r2SCAN predicts that Mg<sub>4</sub>SnTeSe<sub>4</sub> in Cm (remark: doubtful: the cell and its end members may not have kept one structure) has an energy of mixing from Mg4SnTe5 and Mg4SnSe5 in the Imm2 structure of 6.957 meV/atom.
mBEEF predicts that Rh<sub>4</sub>Pt<sub>5</sub> in I4/mmm has a volume of 14.1 Å³ per atom.
HISS gives La<sub>2</sub>RhZn<sub>3</sub> in Pmm2 a density of states within about 0.4 eV of the Fermi level of 0.596 states/eV per atom.
HSE06 predicts that Mn<sub>5</sub>Ga<sub>6</sub> in Immm has a net magnetic moment of 1.65 μB per atom.
r2SCAN+SOC gives the Au<sub>2</sub>SnBi(11-20) surface in P-6m2 (t<sub>film</sub> = 8.9 Å) (remark: doubtful: it includes the strain energy of another functional's geometry) a surface energy of 0.56 J/m².
PBEsol gives Sr<sub>6</sub>Rh<sub>2</sub>Ag in P-31m a bulk modulus of 23 GPa.
MS1 gives Cu2MnGeS4 in Pmn21 a calculated widest gap near the Fermi level of 0.821 eV and a calculated gap between filled and empty levels of 0.821 eV. Measurements on Cu2MnGeS4 (Pmn21) find an optical gap of 2.21 eV (from a fit that takes the gap as direct, at an unstated temperature, by diffuse reflectance, on a powder).
SCAN+rVV10 predicts that the neutral Ga vacancy (site 4 of 6) in ordered In<sub>0.125</sub>Ga<sub>0.75</sub>Al<sub>0.125</sub>P in P1 (relative to the pure elements, supercell of 32 atoms) (remark: doubtful: it includes the strain energy of another functional's geometry) has a formation energy of 3.02 eV.
r2SCAN predicts that a Se atom occupying a S lattice site in LaCu<sub>3</sub>S<sub>3</sub> in R-3 (site fraction 1/12) has a lattice constant a of 6.777 Å, a lattice constant c of 20.07 Å, a mean distance from the doped site to its 4 nearest neighbours of 2.490 Å and a change in volume per atom of 1.078 %.
SCAN+rVV10 predicts that Al substituting for Si (next to 1 Ir, 7 Nb and 1 Si) in Nb2IrSi2 in C2/m (1 in 12) (remark: doubtful: it includes the strain energy of another functional's geometry) has a substitution energy of 0.58 eV.
r2SCAN predicts that RuCo<sub>2</sub>PtAl<sub>4</sub> in R-3m (remark: without LO-TO splitting) has a highest zone-center phonon frequency of 354 cm⁻¹.
HSE06 gives the BaVAs<sub>2</sub>O<sub>8</sub>(100) surface in C2/m (t<sub>film</sub> = 4.1 Å) (remark: doubtful: it includes the strain energy of another functional's geometry) a surface energy of 1.45 J/m².
HSE06 predicts that the neutral In vacancy (next to 3 As and 1 S) in In<sub>5</sub>As<sub>3</sub>S<sub>3</sub> in Pm (33-site supercell) has a calculated widest gap near the Fermi level of 0.320 eV and a calculated gap between filled and empty levels of 0.000 eV.
MACE-MPA-0 (machine-learned potential) predicts that CoPtPdNi<sub>5</sub> in P4/mmm has a volume of 12.3 Å³ per atom.
PBEsol gives a slab model of the (010) surface of Mn<sub>2</sub>Ir (thickness ≈ 7 Å, Co substituted for the outermost Ir) (remark: doubtful: the cells may be in different spin or electronic states, so their differences needn't come from the stated change) a density of states within about 0.2 eV of the Fermi level of 1.232 states/eV per atom, a spin polarisation near the Fermi level of 9.93 % and a largest spin moment on one atom of 3.332 μB.
r2SCAN+SOC gives the NbW<sub>3</sub>Mo<sub>2</sub>(001) surface in Imma (t<sub>film</sub> = 9.0 Å) (remark: doubtful: it includes the strain energy of another functional's geometry) a surface energy of 3.17 J/m².
r2SCAN predicts that a neutral O interstitial in SrTeO4 in I41/a (24-atom cell, from the pure elements) has a formation energy of 1.68 eV.
r2SCAN+D4 predicts that the (001) surface of Ag4Cu3 in C2/m (15.1 Å film) has a work function of 4.15 eV.
SG4 predicts that a Re atom occupying a Ti lattice site in CaTi<sub>2</sub>O<sub>4</sub> in Cmcm (site fraction 1/12) has a density of states within about 0.4 eV of the Fermi level of 0.398 states/eV per atom.
r2SCAN gives the RuPt<sub>5</sub>(110) surface in P4/mmm (t<sub>film</sub> = 7.7 Å) a surface energy of 2.23 J/m².
LDA gives the (100) surface of YScGa in P4/nmm (8.5 Å film) a calculated band gap of 0.00 eV.
HSE06 gives the Ca<sub>3</sub>W<sub>2</sub>N<sub>6</sub>(101) surface in I4/mmm (t<sub>film</sub> = 11.4 Å) an ionization potential of 4.42 eV.
WC predicts that a Zn atom occupying a Cu lattice site (3-fold site) in TiCu<sub>3</sub>O<sub>4</sub> in Cm (site fraction 1/9) (remark: doubtful: the average over energy may be far from the value at the Fermi level itself, and can even change the other way) has a density of states within about 0.4 eV of the Fermi level of 0.382 states/eV per atom.
HSE06 gives In8BiAs9 in R3m (far pair) (remark: doubtful: it includes the strain energy of another functional's geometry) an interaction energy of the pair (negative for attraction) of -0.076 eV.
HSE06 predicts that NiTaO<sub>4</sub> in I4<sub>1</sub>md has a lattice constant a of 6.630 Å, a lattice constant c of 5.819 Å, a density of 7.884 g/cm³, a mean distance to the nearest neighbour of 1.900 Å and a shortest distance between two atoms of 1.880 Å.
MACE-MPA-0 (machine-learned potential) predicts that the YNi<sub>2</sub>Cu<sub>4</sub>(101) surface in I4/mmm (t<sub>film</sub> = 3.8 Å) has a surface energy of 1.51 J/m².
SevenNet-0 (machine-learned potential) gives the TiTaMo<sub>2</sub>(001) surface in Cmcm (t<sub>film</sub> = 9.0 Å) a surface energy of 2.45 J/m².
r2SCAN gives CrRu5 in Amm2 a volume of 13.2 Å³ per atom.
MS-PBEl gives the Ag<sub>2</sub>GeO<sub>3</sub>(100) surface in Cmc2<sub>1</sub> (t<sub>film</sub> = 14.5 Å) an electron affinity of 5.10 eV.
PBEsol predicts that a W atom occupying a Cu lattice site in CuBC<sub>4</sub>N<sub>4</sub> in P-43m (site fraction 1/4) has a substitution energy of 3.20 eV.
PBEsol predicts that ordered In<sub>0.5</sub>GaAl<sub>0.5</sub>Se<sub>3</sub> in C2/c (remark: doubtful: a label or description may not fit the structure that was computed) has a volume of 23.6 Å³ per atom.
PET-OMat-S (machine-learned potential) predicts that ordered KHgAs<sub>0.5</sub>Sb<sub>0.5</sub> in P3m1 has an elastic constant C44 of 7.87 GPa, a Poisson's ratio (Hill average) of 0.239, a longitudinal speed of sound in a polycrystal of 2.642 km/s, a transverse speed of sound in a polycrystal of 1.547 km/s and an elastic Debye temperature of 157.5 K.